First-principles data

Cs2CdGe3Se8 in P2_12_12_1 by GGA-PBEsol -> V/N 30.9 Å³/atom; vs expt.: volume 31.10 Å³/atom (293 K, diffraction)
CuSO4·5H2O in P-1 by GGA-PBE -> V/N 9.2 Å³/atom; vs expt.: volume 8.55 Å³/atom (295 K, diffraction)
cubic SiP2O7 in Pa-3 by BEEF-vdW -> V/N 11.5 Å³/atom; vs expt.: SiP2O7 (P21/c): volume 11.01 Å³/atom (diffraction)
Ta3N5 in Cmcm, on the r2SCAN structure by B3LYP -> computed bandgap energy 2.64 eV
zinc-blende BP in F-43m by r2SCAN+D3 -> a 4.518 Å; vs expt.: a = 4.538 Å (zinc blende, single crystal, 100 K, single-crystal XRD)
Zr3Al in Pm-3m by LAK -> a 4.453 Å; vs expt.: a = 4.37 Å (L1_2)
Ni2NbSn in Fm-3m by r2SCAN+D4 -> a 6.134 Å; vs expt.: a = 6.157 Å (experimental value quoted from Waki et al.)
Tl3VS4 in I-43m, geometry optimized at the r²SCAN+rVV10 level by r2SCAN+rVV10 with independent particles and HSE06's gap, where absorption reaches 1 per μm -> computed optical bandgap (E_g^opt) 2.73 eV; vs expt.: band gap 1.76 eV (cubic, photoconductivity)
orthorhombic VIr by rev-vdW-DF2 -> a 5.791 Å, unit-cell edge length b 6.716 Å, unit-cell edge length c 2.798 Å; vs expt.: a = 5.791, b = 6.756, c = 2.796 Å (diffraction, on the paper's own axes)
alpha-SrSiO3 in C2/c by GGA-PBE -> formation energy -3.01 eV atom⁻¹; vs expt.: formation enthalpy -1633.9 kJ/mol (298 K)
Dy2S3 in Pnma by rVV10 -> V/N 22.0 Å³/atom; vs expt.: volume 21.38 Å³/atom (diffraction)
Sc2Al in P63/mmc by optB86b-vdW -> V/N 20.9 Å³/atom
BaHo2CuO5 in Pnma by HSE06+D3 (remark: 4f moments left out) -> Cu spin moment 0.71 μB
CsCl-type RuGa by BLYP -> formation energy -0.13 eV atom⁻¹; vs expt.: formation enthalpy -70.8 kJ/mol (powder, high-temperature direct synthesis calorimetry)
AlOCl in Pmmn by PBE0 -> computed direct band gap 8.23 eV
ZnMn2O4 in I4_1/amd by RPBE (remark: the highest of several in any direction) -> zone-center LO phonon frequency 655 cm⁻¹
LaIr3 in R-3m by GGA-PBE -> formation energy -0.53 eV atom⁻¹
B3 BeSe by RPBE -> a 5.223 Å; vs expt.: a = 5.14 Å (cF8)
LuAu2 in I4/mmm by r²SCAN -> cohesive energy 4.64 eV atom⁻¹
ScCo2 in Fd-3m by DFT-LDA -> magnetic moment per atom 0.00 μB/atom
H-form P4O10 by optB86b-vdW -> V/N 14.1 Å³/atom; vs expt.: volume 14.59 Å³/atom (diffraction)
Heusler Co2FeGe by vdW-DF3-opt2 -> a 5.689 Å; vs expt.: a = 5.751 Å (polycrystal, XRD)
AlTi4N3 in P63/mmc by r2SCANh -> a 2.971 Å, unit-cell edge length c 23.334 Å; vs expt.: a = 2.988, c = 23.372 Å (Rietveld refinement of neutron and X-ray powder diffraction)
NaSmP2S6 in P2_1/c, at the r2SCAN geometry by PBEsol-1/2 (remark: 4f levels left out) -> computed bandgap energy 3.56 eV
H4B2O4 in P2_1/c by r2SCANh -> computed direct band gap 6.07 eV
β-AgI in P6_3mc by RPBE -> shear modulus (isotropic average) 5.92 GPa, polycrystalline elastic modulus E 16.1 GPa, orientation-averaged Poisson's ratio 0.361, single-crystal elastic constant C11 27.7 GPa, single-crystal elastic constant C12 16.5 GPa, single-crystal elastic constant C13 13.4 GPa; vs expt.: shear modulus 4.39 GPa (wurtzite, 298 K, Hill average of measured single-crystal constants, ultrasonic pulse), Young's modulus 12 GPa (β), Poisson's ratio 0.4 (β), C11 29.3 GPa (wurtzite, 298 K), C12 21.3 GPa (wurtzite, 298 K), C13 19.6 GPa (wurtzite, 298 K)
sylvanite (AgAuTe4) by SCAN -> single-crystal elastic constant C33 79.5 GPa, single-crystal elastic constant C44 16.2 GPa, single-crystal elastic constant C66 25.8 GPa
CrB in Cmcm by r²SCAN -> a 2.907 Å, unit-cell edge length b 7.816 Å, unit-cell edge length c 2.913 Å; vs expt.: a = 2.967, b = 7.868, c = 2.931 Å (Guinier-Hägg X-ray diffraction, on the paper's own axes)
rutile CoF2 by PBE+D3 (remark: D3 may have made this false) -> bulk modulus B_0 107 GPa; vs expt.: bulk modulus 110.41 GPa (rutile, 298 K, adiabatic, Hill average from single-crystal elastic constants, ultrasonic pulse)
Ta4AlC3 in P6_3/mmc by r²SCAN -> formation energy -0.66 eV atom⁻¹
RbBO2 in R-3c by revPBE -> V/N 18.4 Å³/atom; vs expt.: volume 16.12 Å³/atom (293 K, diffraction)
hexagonal PtPb by BLYP -> a 4.522 Å, unit-cell edge length c 5.679 Å; vs expt.: a = 4.25, c = 5.46 Å (NiAs type (B8))